First-principles data

tetragonal Zr₂MoGe₂(100) (P4/mbm), 10.2 Å thin film by PBEsol -> theoretical band gap 0.00 eV
TiAl3-type Pd₃In, Ni_In, on 1 of 8 sublattice sites by r2SCAN -> density of states within about 0.4 eV of the Fermi level 0.646 states/eV per atom, spin polarisation near the Fermi level -8.14 %, net spin moment of the cell 1.665 μB, largest spin moment on one atom 1.301 μB
La2PSe (C2/c) by r2SCAN+SOC -> density of states within about 0.4 eV of the Fermi level 0.396 states/eV per atom
monoclinic RuAsSe (P2₁/c) by HSE06 -> theoretical band gap 1.22 eV
hexagonal Gd2O2S (P-3m1) by r2SCAN -> largest spin moment on one atom 6.923 μB [measured: ordered moment = 6.78 μB (powder, for Gd, 1.8 K, magnetisation plateau above 12 T)]
orthorhombic PtAgCuAl₃ (Pmm2) by r2SCAN-L -> density of states within about 0.4 eV of the Fermi level 0.399 states/eV per atom
TaMo7 (R-3m), V substituting for Mo (site 2 of 4), 1 in 28 by PBEsol -> substitution energy -0.34 eV
monoclinic NaLiRu₂O₆ (C2) by PBEsol (remark: doubtful: the cell and its end members may not have kept one structure) -> energy of mixing from LiRuO3 and NaRuO3 in the C2/m structure 21.26 meV/atom
CuZnBi, two-dimensional structure by MS-PBEl -> work function 3.92 eV
cubic CaPd₃S₄ (Pm-3n), neutral V_Ca, 32-atom host supercell, chemical potentials taken from the elemental phases by MACE-MPA-0 (machine-learned potential) -> formation energy 5.21 eV
Ba2SrMgSi2 (Pmc21) by GW (G0W0@r2SCAN) -> theoretical band gap 0.47 eV
cubic Mg₃NiO₄ (Pm-3m), Bi_Ni, on 1 of 8 sublattice sites by r2SCAN -> lattice constant a 4.242 Å, mean distance from the doped site to its 6 nearest neighbours 2.257 Å, change in volume per atom 3.924 %
orthorhombic Ba₂HfOS₃(010) (Immm), 7.5 Å thin film by TM -> electron affinity 2.70 eV
rhombohedral KNa₂LaCl₆ (R3), Pb_Na (site 1 of 2), on 1 of 6 sublattice sites by TASK -> net spin moment of the cell 1 μB, largest spin moment on one atom 0.328 μB
hexagonal BaSr₂Ag₆ (P6/mmm) by HSE06 -> density of states within about 0.4 eV of the Fermi level 0.351 states/eV per atom
tetragonal Fe₄CoPt₃ (I4/mmm) by PBEsol -> formation energy -0.13 eV/atom
RbHS (R3m), neutral Rb interstitial, 36-atom cell, from the pure elements by r2SCAN (remark: doubtful: it includes the strain energy of another functional's geometry) -> formation energy 1.81 eV
hexagonal Nb₂CoAl₃(10-10) (P6₃/mmc), 13.3 Å thin film by r2SCAN -> density of states within about 0.2 eV of the Fermi level 0.591 states/eV per atom
Pd2Au5Ag2 (C2/m) by rev-vdW-DF2 (remark: doubtful: it includes the strain energy of another functional's geometry) -> formation energy -0.09 eV/atom
LaPdAuIn (R3m), Ni substituting for Au, 1 in 8 by PBEsol -> substitution energy 0.60 eV
FeB-type HfSi, neutral Siᵢ, 32-atom cell, Si-rich growth conditions by r2SCAN -> formation energy 4.76 eV
NaCl-type NaH by r2SCAN+D3(BJ) -> bulk modulus 26 GPa [measured: bulk modulus = 19 GPa (NaCl)]
monoclinic Bi₂Sb₂S₃Te₃ (P2/m), two-dimensional structure, 1 layer thick by HSE06+D3 -> theoretical smallest direct gap 0.771 eV
rhombohedral Ba₂LaRuO₆ (R-3), In_Ru, on 1 of 4 sublattice sites by r2SCAN (remark: not the ground state) -> lattice constant a 6.119 Å, lattice constant c 14.76 Å, mean distance from the doped site to its 6 nearest neighbours 2.133 Å, change in volume per atom 1.656 %
Ti5Nb2Au (I4/mmm), W substituting for Ti (next to 8 Ti), 1 in 20 by rev-vdW-DF2 -> density of states within about 0.4 eV of the Fermi level 1.426 states/eV per atom
tetragonal Mg₂Y₃Ag (P4/mmm), neutral Mg_Y (14-fold site), 24-site supercell by HSE06 -> density of states within about 0.4 eV of the Fermi level 0.668 states/eV per atom
triclinic Pt₃SSe₃Te₂ (P1) by HSE06 -> density of states within about 0.4 eV of the Fermi level 0.221 states/eV per atom
Ag3BrI2 (Cm), neutral Br vacancy, 30-atom cell by HSE06 -> theoretical widest gap near the Fermi level 2.836 eV, theoretical gap between filled and empty levels 0.000 eV
half-Heusler TiNiSi by PBEsol -> theoretical band gap 0.76 eV
CoNi4 (I4/m), (001) surface, 6.9 Å film by HSE06 -> theoretical band gap 0.00 eV
monoclinic Zn₂ZrTiSn₂O₁₀ (Cm) by HSE06 -> density 5.411 g/cm³, mean distance to the nearest neighbour 1.964 Å, lattice constant a 10.18 Å, lattice constant b 3.878 Å, lattice constant c 10.38 Å, β of the conventional cell 91.38 °
tetragonal Ca₂TaNb₃Ru₆ (I4mm) by SevenNet-l3i5 (machine-learned potential) -> volume 17.3 Å³/atom